First-principles data

| compound | symmetry | case | functional | remark | result | observed |
|---|---|---|---|---|---|---|
| molybdic anhydride | P4/ncc, No. 130 | - | DFT-HSE06 | - | D_calc 4.257 g/cc; mean nearest-neighbour distance 1.776 Å; a 5.135 Å; lattice constant c 8.519 Å; mean Mo–neighbor distance (5 nearest neighbors) 1.839 Å | MoO3 (Pnma): density = 4.7 g/cm³ (given as relative density) |
| rock-salt barium monotelluride | Fm-3m, No. 225 | +1.5% biaxial strain in the (001) plane | DFT-r2SCAN | - | D_calc 4.869 g/cc; mean nearest-neighbour distance 3.517 Å; smallest first-neighbour distance of barium 3.517 Å; longest Ba–X distance (X = first-shell neighbor) 3.584 Å; strain perpendicular to the (001) plane -0.393 % | unstrained BaTe (Fm-3m): density = 5.13 g/cm³ (298 K) |
| RhCu₃ | Cmmm, No. 65 | - | DFT-r2SCAN | - | D_calc 10.01 g/cc; mean nearest-neighbour distance 2.572 Å; a 5.226 Å; lattice parameter b 7.182 Å; lattice constant c 2.594 Å; average distance from the Rh site to its 12 nearest neighbors 2.582 Å | - |
| Hf₂NbSi | P4/mmm, No. 123 | - | DFT-r2SCAN | - | D_calc 10.75 g/cc; mean nearest-neighbour distance 2.877 Å; a 3.481 Å; lattice constant c 6.094 Å; average distance from the Si site to its 14 nearest neighbors 3.064 Å | - |
| AsPTe3 | P2/m | - | r2SCAN+D3(BJ) | - | D_calc 5.987 g/cc; mean nearest-neighbour distance 2.782 Å; a 6.893 Å; lattice parameter b 3.966 Å; lattice constant c 10.18 Å; lattice angle β of the conventional cell 102.9 degrees | - |
| NaFeO₃ | R-3c, No. 167 | - | DFT-PBEsol | not the ground state | D_calc 4.461 g/cc; mean nearest-neighbour distance 1.916 Å; a 5.144 Å; lattice constant c 12.36 Å; average distance from the Fe site to its 6 nearest neighbors 1.844 Å | - |
| BeSiBiSb | Cc | - | DFT-r2SCAN | - | D_calc 5.905 g/cc; mean nearest-neighbour distance 2.502 Å; a 8.360 Å; lattice parameter b 8.362 Å; lattice constant c 7.240 Å; lattice angle β of the conventional cell 125.2 degrees | - |
| LuAlBr5Cl | P1 | - | HSE06+D3 | - | D_calc 4.299 g/cc; mean nearest-neighbour distance 2.479 Å; a 6.623 Å; lattice parameter b 6.762 Å; lattice constant c 6.652 Å; mean Cl–neighbor distance (2 nearest neighbors) 2.469 Å | - |
| TaAlSeCl₄ | C2, No. 5 | - | DFT-r2SCAN | - | D_calc 3.386 g/cc; mean nearest-neighbour distance 2.386 Å; a 11.50 Å; lattice parameter b 5.811 Å; lattice constant c 6.766 Å; lattice angle β of the conventional cell 111.6 degrees | - |
| TaCu | Cmcm, No. 63 | - | DFT-r2SCAN | - | D_calc 13.72 g/cc; mean nearest-neighbour distance 2.576 Å; a 2.669 Å; lattice parameter b 10.54 Å; lattice constant c 4.208 Å; average distance from the Cu site to its 11 nearest neighbors 2.696 Å | - |
| Zr2GeS5Te | Cm | - | r2SCAN+rVV10 | - | D_calc 4.051 g/cc; mean nearest-neighbour distance 2.378 Å; a 6.375 Å; lattice parameter b 11.31 Å; lattice constant c 6.193 Å; lattice angle β of the conventional cell 94.62 degrees | - |
| CsRbCaCl₂Br₂ | I4mm, No. 107 | - | DFT-r2SCAN | - | D_calc 3.172 g/cc; mean nearest-neighbour distance 2.984 Å; a 5.369 Å; lattice constant c 17.77 Å; mean Rb–neighbor distance (9 nearest neighbors) 3.691 Å; mean Cs–neighbor distance (9 nearest neighbors) 3.729 Å | - |
| TiTaSi₂ | P2/m, No. 10 | - | DFT-PBEsol | - | D_calc 7.848 g/cc; mean nearest-neighbour distance 2.705 Å; a 4.629 Å; lattice parameter b 2.841 Å; lattice constant c 4.910 Å; lattice angle β of the conventional cell 111.0 degrees | - |
| MgZrTiO5 | Cmc21 | - | DFT-HSE06 | - | D_calc 4.098 g/cc; mean nearest-neighbour distance 1.939 Å; a 3.862 Å; lattice parameter b 10.03 Å; lattice constant c 10.18 Å; mean Ti–neighbor distance (6 nearest neighbors) 1.986 Å | - |
| Ti3NiN | Cmcm | - | DFT-r2SCAN | - | D_calc 5.669 g/cc; mean nearest-neighbour distance 2.168 Å; a 3.023 Å; lattice parameter b 10.34 Å; lattice constant c 8.104 Å; average distance from the Ti site to its 2 nearest neighbors 2.089 Å | - |
| CaAuP | P6₃/mmc, No. 194 | - | DFT-r2SCAN | - | D_calc 7.131 g/cc; mean nearest-neighbour distance 2.695 Å; a 4.264 Å; lattice constant c 7.928 Å; average distance from the Au site to its 3 nearest neighbors 2.462 Å | a = 4.245, c = 7.87 Å (diffraction) |
| DyCuP₂ | I-4m2, No. 119 | - | DFT-PBEsol | - | D_calc 7.012 g/cc; mean nearest-neighbour distance 2.408 Å; a 3.822 Å; lattice constant c 9.340 Å; average distance from the Dy site to its 12 nearest neighbors 2.953 Å | - |
| Sr₂AuP | Fm-3m, No. 225 | - | DFT-r2SCAN | doubtful: two programs disagree under PBEsol | D_calc 6.302 g/cc | - |
| silver gallium ditelluride | P3m1, No. 156 | - | r2SCAN+rVV10 | - | D_calc 6.212 g/cc; mean nearest-neighbour distance 2.617 Å; a 4.075 Å; lattice constant c 16.09 Å; average distance from the Ag site to its 4 nearest neighbors 2.717 Å | AgGaTe2 (chalcopyrite, I-42d): density = 6.05 g/cm³ (X-ray) |
| ceria (CeO2) | Fm-3m | +0.75% uniaxial strain along [001] | DFT-r2SCAN | - | D_calc 7.091 g/cc; mean nearest-neighbour distance 2.357 Å; smallest first-neighbour distance of cerium 2.357 Å; longest Ce–X distance (X = first-shell neighbor) 2.357 Å; average lateral strain -0.167 % | unstrained CeO2 (fluorite, Fm-3m): density = 7.13 g/cm³ |
| Na₃TeO₄Cl | P-43m, No. 215 | - | DFT-HSE06 | - | D_calc 3.018 g/cc; mean nearest-neighbour distance 2.179 Å; a 5.461 Å; average distance from the Na site to its 6 nearest neighbors 2.643 Å | - |
| FeRu₃Al₄ | P4/mmm, No. 123 | - | DFT-r2SCAN | - | D_calc 7.355 g/cc; mean nearest-neighbour distance 2.549 Å; a 3.035 Å; lattice constant c 11.44 Å; average distance from the Ru site to its 8 nearest neighbors 2.583 Å | - |
| Sn₃PbF₄Br₄ | Cm, No. 8 | - | rVV10 | - | D_calc 5.042 g/cc; mean nearest-neighbour distance 2.504 Å; a 12.19 Å; lattice parameter b 8.921 Å; lattice constant c 6.742 Å; lattice angle β of the conventional cell 120.5 degrees | - |
| Ca2AgCd | P4/mmm | - | DFT-r2SCAN | - | D_calc 4.718 g/cc; mean nearest-neighbour distance 3.250 Å; a 5.332 Å; lattice constant c 3.720 Å; average distance from the Cd site to its 8 nearest neighbors 3.250 Å | - |
| Sr5Mg | P-62m | - | DFT-PBEsol | - | D_calc 2.782 g/cc; mean nearest-neighbour distance 3.935 Å; a 6.981 Å; lattice constant c 6.538 Å; average distance from the Sr site to its 12 nearest neighbors 4.028 Å | - |
| Sn₄S₆TeSe | P1, No. 1 | - | r2SCAN+D3(BJ) | - | D_calc 4.777 g/cc; mean nearest-neighbour distance 2.611 Å; a 6.673 Å; lattice parameter b 7.464 Å; lattice constant c 7.466 Å; mean Se–neighbor distance (3 nearest neighbors) 2.702 Å | - |
| Ca2LaFeO6 | Fm-3m | - | DFT-HSE06 | not the ground state | D_calc 4.515 g/cc; mean nearest-neighbour distance 2.082 Å; a 8.172 Å; average distance from the Ca site to its 12 nearest neighbors 2.897 Å | - |
| Ti₂BiSbAs₂ | Cm, No. 8 | - | DFT-r2SCAN | - | D_calc 7.998 g/cc; mean nearest-neighbour distance 2.745 Å; mean Sb–neighbor distance (5 nearest neighbors) 2.840 Å; mean As–neighbor distance (5 nearest neighbors) 2.793 Å | - |
| MoCu4 | I4/mmm | - | DFT-r2SCAN | - | D_calc 9.448 g/cc; mean nearest-neighbour distance 2.532 Å; a 2.564 Å; lattice constant c 18.73 Å; average distance from the Mo site to its 12 nearest neighbors 2.675 Å | - |
| W₂Nb₂S₄TeSe₃ | Pm, No. 6 | - | r2SCAN+rVV10 | - | D_calc 6.974 g/cc; mean nearest-neighbour distance 2.494 Å; a 5.776 Å; lattice parameter b 3.318 Å; lattice constant c 13.14 Å; lattice angle β of the conventional cell 98.56 degrees | - |
| VSbO₅ | P4/nmm, No. 129 | - | HSE06+D3 | - | D_calc 4.363 g/cc; mean nearest-neighbour distance 1.784 Å; a 6.717 Å; average distance from the Sb site to its 4 nearest neighbors 1.871 Å | - |
| Ba₂OTe | P4/nmm, No. 129 | - | DFT-r2SCAN | doubtful: two programs disagree under PBEsol | D_calc 5.374 g/cc; mean nearest-neighbour distance 2.795 Å | - |